First-principles data

Task: estimate the HSEsol result for YSc<sub>2</sub>InN<sub>4</sub> (I4/mmm).
Answer: theoretical band-gap energy 1.6 eV

Task: estimate the PBE0@PBE result for a scheelite-type lead tungstate(001) slab (I4<sub>1</sub>/a) (14.9 Å slab).
Answer: theoretical band-gap energy 5.1 eV
In experiments on bulk PbWO4 (I41/a), the band gap is 4.7 eV (thermoluminescence and photocurrent).

Task: estimate the HSE06@PBE result for an ordered AlSe<sub>0.5</sub>S<sub>0.5</sub>(100) slab (Pmn2<sub>1</sub>) (9.4 Å slab).
Answer: theoretical band-gap energy 1.7 eV

Task: estimate the HSE06@PBE result for the (010) surface of Be3Zn3S4Se2 (Cm) (16.8 Å film).
Answer: theoretical band-gap energy 3.7 eV